Simulation summary

Crystal & Symmetry & Case & Method & Volume [Å³/atom] & experiment \\
\hline
Cs2InGaF6 & R-3m & - & r²SCAN & 20.8 & - \\
LaBiSe & P4/nmm, no. 129 & - & r2SCAN+rVV10 & 29.3 & - \\
BaN4 & I41/amd & - & r2SCAN+rVV10 & 24.1 & - \\
La2SbTe & R-3m, no. 166 & - & LDA & 32.4 & - \\
ordered Na0.5Li1.5RhO3 & C2/m, no. 12 & - & r²SCAN & 9.5 & - \\
hexagonal elpasolite Cs2NaCrF6 & - & - & r2SCAN+U & 17.0 & volume 17.06 Å³/atom (diffraction) \\
KSn2Sb2 & R-3m & - & r2SCAN+rVV10 & 33.2 & - \\
Hg2Al2C & R-3m & - & r²SCAN & 15.7 & - \\
quartz (SiO2) & P3_221, no. 154 & - & GGA-PBEsol & 12.8 & volume 12.56 Å³/atom (diffraction) \\
W7Tc5Zn2Si22H & Cm, no. 8 & spin polarization neglected & r²SCAN & 12.9 & - \\
LaY(BO3)2 & Pmn2_1, no. 31 & - & r²SCAN & 11.6 & - \\
LaThNiCuSi2 & P3m1, no. 156 & - & r²SCAN & 20.5 & - \\